First-principles data

At the LDA level, BaCuPb$_2$ (Cmcm, No. 63) (remark: doubtful: it includes the strain energy of another functional's geometry) shows a formation energy of -0.33 eV/atom.
According to WC, Sr$_5$PbS$_6$ (P$\bar{3}$1m, No. 162) (remark: doubtful: it includes the strain energy of another functional's geometry) has a formation energy of -1.84 eV/atom.
At the r²SCAN level, CsRbPtCl4Br2 (I-4m2) shows a bulk modulus of 13 GPa.
At the GFN1-xTB (tight binding) level, Cu$_4$Cl$_2$IBr (I$\bar{4}$, No. 82) shows a bulk modulus of 55 GPa.
At the MACE-MPA-0 (machine-learned potential) level, VTi$_5$Al$_2$ (R$\bar{3}$m, No. 166) shows an elastic constant C44 of 36.47 GPa, a Poisson's ratio (Hill average) of 0.351, a longitudinal speed of sound in a polycrystal of 6.319 km/s, a transverse speed of sound in a polycrystal of 3.030 km/s and an elastic Debye temperature of 404.9 K.
At the MACE-MPA-0 (machine-learned potential) level, HfRh$_4$Zn$_2$Si (P4/mmm, No. 123) shows a volume of 14.2 Å³/atom.
According to r²SCAN, CrGa (Pm$\bar{3}$m, No. 221) (uniaxial strain ε = -0.8% along [111]) has a volume of 14.7 Å³/atom. Experiment gives unstrained CrGa (R-3m) a volume of 13.78 Å³/atom (diffraction).
At the r²SCAN level, β-Mn-type Mo$_3$Al$_2$C (uniaxial strain ε = +0.8% along [111]) shows a density of states within about 0.4 eV of the Fermi level of 0.630 states/eV per atom, an energy relative to the unstrained cell of 0.647 meV/atom and a uniaxial stress, positive in tension of 2.368 GPa.
According to OFR2, La$_3$Au$_2$ (R$\bar{3}$c, No. 167) has a computed band gap of 0.00 eV.
According to DD-PBE0, C$_{18}$H$_{10}$Te$_2$ (P2$_1$/c, No. 14) has a computed smallest direct gap of 3.435 eV.
According to PBEsol+DMFT, TaTi$_2$C (Cmmm, No. 65) has a largest lasting moment of a d shell in the paramagnet of 0.100 μB, a largest instantaneous moment of a d shell of 1.583 μB and a mass enhancement of the quasiparticles of 1.108.
According to PBEsol, CdSr2PtO5 (Immm) has a volume of 14.4 Å³/atom.
According to WC, NaLiTiF6 (P312) (remark: doubtful) has a hole mass (harmonic mean over directions) of 2.516 m_e.
According to r²SCAN, Mn2B (Fddd) has a density of states within about 0.4 eV of the Fermi level of 0.934 states/eV per atom.
According to HSE06, NaYSSe (R3m, No. 160) (shear strain of +3% between the [0001] and [1$\bar{1}$00] directions) has a computed band gap of 2.88 eV.
According to PET-OMat-S (machine-learned potential), SrAu4Sn (F-43m) has a longitudinal speed of sound in a polycrystal of 2.779 km/s, a transverse speed of sound in a polycrystal of 1.065 km/s and an elastic Debye temperature of 128.0 K.
According to LDA, thallium(I) sulfide (P$\bar{3}$m1, No. 164) (in the unit cell of Tl$_2$Se) (remark: doubtful: the gap is so narrow that the bands may be crossed or inverted) has a computed band gap of 0.10 eV. When unstrained Tl2S (R-3) is measured, the band gap is 1.0 eV (approximate).
At the r²SCAN level, Cd$_4$SnSiO$_8$ (P2/m, No. 10) (under 6 GPa) shows a computed band gap of 1.40 eV.
According to r²SCAN, Mg$_4$Ta$_2$Pd$_3$Ir$_3$ (P4/mmm, No. 123) has a density of 12.10 g/cm³, a mean distance to the nearest neighbour of 2.697 Å, a lattice constant a of 4.252 Å, a lattice constant c of 10.28 Å and a mean distance from the Ir site to its 12 nearest neighbours of 2.824 Å.
At the r²SCAN level, scheelite-type PbWO4 (I41/a) (-0.5% uniaxial strain along [001]) shows a mean electron effective mass of 1.01 m_e.
According to r2SCAN+D3(BJ), orthorhombic copper germanate has a lattice constant a of 8.201 Å, a lattice constant b of 2.945 Å, a lattice constant c of 4.840 Å, a density of 5.232 g/cm³, a mean distance to the nearest neighbour of 1.792 Å and a shortest distance from Cu to its first shell of neighbours of 1.937 Å. When it is measured, a = 4.796, b = 8.466, c = 2.94 Å (orthorhombic, paramagnetic undimerized, 295 K, Pbmm setting, X-ray and neutron powder diffraction, on the paper's own axes) and the density is 5.11 g/cm³.
According to PBEsol, V$_2$WFe (Fm$\bar{3}$m, No. 225) (remark: without LO-TO splitting) has a highest zone-center phonon frequency of 274 cm-1.
At the MACE-MPA-0 (machine-learned potential) level, Ti$_5$Ga (Cmmm, No. 65) shows a shear modulus (Hill average) of 31.57 GPa, a Young's modulus (Hill average) of 86.66 GPa, a Poisson's ratio (Hill average) of 0.372, a longitudinal speed of sound in a polycrystal of 5.504 km/s, a transverse speed of sound in a polycrystal of 2.482 km/s and an elastic Debye temperature of 326.1 K.
According to CHGNet 0.3.0 (machine-learned potential), Ba3FeTa2O9 (P-3m1) (+3% biaxial strain in the (0001) plane, other dimensions held) has an energy relative to the unstrained cell of 20.97 meV/atom and a mean in-plane stress, positive in tension of 7.487 GPa.